First-principles data

When ZnAl2Se4 (I-42m) (+1% biaxial strain in the (110) plane) is calculated with HSE06, the volume per atom is 24.6 Å³/atom. Experimentally, unstrained ZnAl2Se4 (I-4) has a volume of 23.58 Å³/atom (diffraction).

We ran r2SCAN on tetragonal Ga3P2Sb (P-4m2) and found that its volume per atom is 22.9 Å³/atom.

When rhombohedral InGa3As2Sb2 (R3m) ((11-20) biaxial strain, ε = -3%) is calculated with r2SCAN0+SOC, the volume per atom is 25.7 Å³/atom.

We ran r2SCAN on NbIr4 (I4/m) and found that its volume per atom is 14.8 Å³/atom.

When monoclinic ScInS3 (P2_1/m) is calculated with rev-vdW-DF2, the volume per atom is 24.3 Å³/atom.

When K3NaTe4O10 (Pm) is calculated with r2SCAN+D3(BJ), the volume per atom is 20.3 Å³/atom.

We ran r2SCAN+D3(BJ)-ATM on rhombohedral Cu5S2SeTe2 (R3m) and found that its volume per atom is 20.3 Å³/atom.

We ran HISS on Cd3STeSe (Cm) and found that its volume per atom is 29.2 Å³/atom.

We ran PBEsol+D3(BJ) on tetragonal GaAl2P3 (I-4m2) and found that its volume per atom is 20.1 Å³/atom.

When rhombohedral CsIrTe2 (R-3m) (+2.25% uniaxial deformation along [0001]) is calculated with PET-OMat-S+D3(BJ) (machine-learned potential), the volume per atom is 30.6 Å³/atom.

When MgZn2S3 (P31m) is calculated with AM05, the volume per atom is 20.5 Å³/atom.

We ran r2SCAN-L on cubic GeP2 (germanium diphosphide) (Pa-3) and found that its volume per atom is 17.8 Å³/atom.

We ran LDA on Ir3Ga2Al (P4/mmm) (+1.5% biaxial strain in the (001) plane) and found that its volume per atom is 13.7 Å³/atom.

When La2PtAu (R3m) is calculated with LAK, the volume per atom is 30.9 Å³/atom.

We ran HSE06 on trigonal Ga4N3As (P3m1) (+1.5% uniaxial deformation along [1-100]) and found that its volume per atom is 13.9 Å³/atom.

When tetragonal YPt3P (I4mm) is calculated with HSE06, the volume per atom is 17.2 Å³/atom.